First-principles data

formula & symmetry & method & cell volume per atom [A^3/atom] & experiment \\
\hline
osmium sesquisilicide & Pbcn, orthorhombic & optB86b-vdW & 14.2 & volume 13.74 Å³/atom (diffraction) \\